Computed values

Q: What does PBE give for Mn2TaSi2 (space group Pbcm)?
A: The total magnetic moment per atom is 0.00 μB/atom.

Task: estimate the r2SCAN result for Mo4FeS8 (space group F-43m) (on the lattice of V4FeS8).
Answer: total magnetic moment per atom 0.31 μB/atom

Q: What does PBEsol give for InCoF4 (space group P-43m)?
A: The total magnetic moment per atom is 0.40 μB/atom.

As measured, FePt (P4/mmm) has a net moment of 1.7 μB/atom.
Q: What does WC give for L10 iron platinum (space group P4/mmm)?
A: The total magnetic moment per atom is 1.61 μB/atom.

Q: What does PBEsol give for Ti2CoCu (space group P4/mmm)?
A: The total magnetic moment per atom is 0.10 μB/atom.

When FeF2 (amorphous) is measured, the saturation moment per atom is 1.3 μB (film, approximate; saturated at high field, below 21 K, magnetization).
Q: What does WC give for rutile FeF2 (space group P42/mnm)?
A: The total magnetic moment per atom is 0.00 μB/atom.

Q: What does PBEsol give for MnFeNi6 (space group P4/mmm) (biaxial ε∥ = -1.5%, (110) plane)?
A: The total magnetic moment per atom is 1.18 μB/atom.

Task: estimate the LDA result for Fe3Co3S8 (space group R-3m) (+1.5% biaxial strain in the (0001) plane).
Answer: total magnetic moment per atom 0.26 μB/atom

Task: estimate the WC result for CoPt2Ni (space group P3m1).
Answer: total magnetic moment per atom 0.80 μB/atom

Task: estimate the RPBE result for RuPtPdNi (space group Pmmm) (in the FePtPdNi lattice).
Answer: total magnetic moment per atom 0.00 μB/atom

Task: estimate the revPBE result for Sr2HfRuO6 (space group I4/m) (uniaxial strain ε = -2.4% along [110]).
Answer: total magnetic moment per atom 0.20 μB/atom

Task: estimate the PBE result for NiO (space group Fm-3m) (-0.8% biaxial strain in the (110) plane) (remark: not the ground state).
Answer: total magnetic moment per atom 0.88 μB/atom